Simulation summary

ordered Ga0.5In0.5P0.5Sb0.5 (Pmm2)
functional: WC
remark: without LO-TO splitting
top zone-centre optical mode: 303 cm^-1

InAg7O4 (indium silver oxide) (P2/m)
functional: MACE-MPA-0 (machine-learned potential)
atomic volume: 19.0 Å³ per atom

MoW4CAs4 (P3m1), under biaxial strain of -0.75% in the (11-20) plane
functional: PET-MAD-S 1.6 (machine-learned potential)
total energy per atom referenced to zero strain: 2.187 meV/atom
average of the two in-plane principal stresses (tension taken as positive): -3.026 GPa

HfVO4 (Pc), no spin
functional: LDA
remark: doubtful: it includes the strain energy of another functional's geometry
ΔE with respect to the FM-initialized state: 99.09 meV per V atom

β-mercury sulfide
functional: PBE+D4
atomic volume: 26.0 Å³ per atom
measured: volume 25.05 Å³/atom (diffraction)

MgCoO3 (magnesium cobalt oxide) (Pm-3m)
functional: PBE+U
remark: doubtful
magnetic moment: 0.50 Bohr magnetons per atom

MnCoPd3Cu3 (P-4m2)
functional: GGA-PBE
computed band-gap energy: 0.00 eV

CoAs (Pnma), -1.5% biaxial strain in the (001) plane
functional: GGA-PBE
DOS near EF (about ±0.2 eV): 0.566 states/eV per atom
near-EF spin polarization: 19.47 %
largest single-site spin moment (m_max): 0.290 μB
total energy per atom referenced to zero strain: 5.175 meV/atom
average of the two in-plane principal stresses (tension taken as positive): -4.286 GPa

tetragonal palladium oxide
functional: GGA-PBEsol
remark: doubtful
formation energy: -0.53 eV/atom
measured: formation enthalpy -121 kJ/mol, or -0.627 eV/atom (298 K, approximate, typical of more recent work)

Sc5Al2N7 (scandium aluminum nitride) (C2/m)
functional: GGA-PBEsol
atomic volume: 10.4 Å³ per atom

wurtzite InSb (P63mc), +2% biaxial strain in the (10-10) plane, other dimensions held
functional: PET-MAD-S 1.6 (machine-learned potential)
minimum optical phonon frequency ω_min at the Γ point (imaginary modes negative): 36.30 cm^-1

cristobalite-type germanium dioxide (P4_12_12), biaxially strained by -2.4% in the (001) plane, cell otherwise fixed
functional: GGA-PBEsol
computed Eg^dir: 3.085 eV
measured: unstrained GeO2 (rutile, P42/mnm): band gap 4.68 eV (10 K, optical absorption)

Co2FeAl (Fm-3m), +0.5% uniaxial strain along [001]
functional: GGA-PBE
mean carrier speed at the Fermi energy: 6.375 10⁵ m/s
largest single-site spin moment (m_max): 2.742 μB
total energy per atom referenced to zero strain: 0.103 meV/atom
uniaxial stress (+ tensile, − compressive): 0.740 GPa
measured: CoFe0.5Al0.5 (Pm-3m): ordered moment 2.68 μB (film, 10 nm, for Fe, 300 K, XMCD sum rules)

γ-CuTi (P4/nmm), -1.5% axial strain in the [110] direction
functional: EAM (force field)
atomic volume: 14.8 Å³ per atom
measured: unstrained CuTi (P4/nmm): volume 14.22 Å³/atom (diffraction)

Ta3Mn5B2 (tantalum manganese boride) (P4/mbm)
functional: GGA-PBE
formation energy: -0.37 eV/atom

PbNbO3 (lead niobium oxide) (Pm-3m), biaxially strained by -3.6% in the (001) plane, cell otherwise fixed
functional: GGA-PBE
DOS near EF (about ±0.2 eV): 0.349 states/eV per atom